DFT results

BCOSc, 2D form, cell parameters taken from GaBCO | r²SCAN (remark: doubtful) | ionization energy: 4.89 eV
NbNi₂Zr₃ (Fd3̄m, #227) | PBE | net moment: 0.00 μB/atom
palladium silicide (Pd₂Si) (Pnma, #62) | PBE (remark: doubtful: it includes the strain energy of another functional's geometry) | energy of formation: -0.65 eV/atom; vs observed: Pd2Si (P-62m): formation enthalpy = -240.2 kJ/mol
silica (SiO₂) (C222₁, #20), biaxially strained by -3% in the (100) plane | PBEsol | calculated smallest direct gap: 5.675 eV; vs observed: unstrained SiO2 (P42/mnm): optical gap = 8.75 eV (single crystal, 290 K, optical absorption threshold)
post-perovskite calcium iridate, (001) in-plane biaxial strain of +1.6%, no out-of-plane cell relaxation | PBE | net moment: 0.00 μB/atom; vs observed: unstrained CaIrO3 (Cmcm): saturation moment per atom = 0.008 μB (polycrystal, 5 K, SQUID magnetometry)
Si3CO8 (C2) | PBE | transverse speed of sound in a polycrystal: 4.474 km/s | elastic Debye temperature: 626.5 K
Ag₂AsIPb (P3m1, #156), (0001) in-plane biaxial strain of +1.5%, no out-of-plane cell relaxation | PBEsol | mean distance to the nearest neighbour: 2.729 Å | shortest distance from I to its first shell of neighbours: 2.962 Å | longest distance from I to its first shell of neighbours: 3.635 Å
orthorhombic perovskite BTO, biaxially strained by +1.2% in the (001) plane | rigid-ion Morse (force field) (remark: doubtful) | volume: 13.0 Å³/atom; vs observed: unstrained BaTiO3 (Amm2): volume = 12.87 Å³/atom (diffraction)
CN₅Nb₂Zr₄ (Pm, #6) | SevenNet-l3i5 (machine-learned potential) | bulk modulus: 246 GPa
As₂Ga₃In₂Sb₃ (Cm, #8) | PET-OMat-S (machine-learned potential) | energy of formation: -0.16 eV/atom
CoFe₆Ni₅ (P4/mmm, #123) | MEAM (force field) | bulk modulus: 185 GPa
GaLu₃O₆ (R3, #146) | LDA (remark: doubtful) | hole mass (harmonic mean over directions): 1.134 m_e
AuMgNa₄ (I422, #97) | MACE-MPA-0 (machine-learned potential) (remark: without LO-TO splitting) | top optical phonon: 233 cm-1
BaOSrTe (P4/mmm, #123) | MACE-MPA-0+D3(BJ) (machine-learned potential) | bulk modulus: 41 GPa
TiGeSi2O8 (Immm) | r²SCAN | lattice constant a: 5.593 Å | lattice constant b: 6.122 Å | lattice constant c: 6.198 Å | density: 4.768 g/cm³ | mean distance to the nearest neighbour: 1.812 Å
CaCo₁₀Mn (P6/mmm, #191), cell parameters taken from CaTiCo₁₀ | PBE | density of states within about 0.4 eV of the Fermi level: 1.232 states/eV per atom | spin polarisation near the Fermi level: -75.52 % | largest spin moment on one atom: 3.875 μB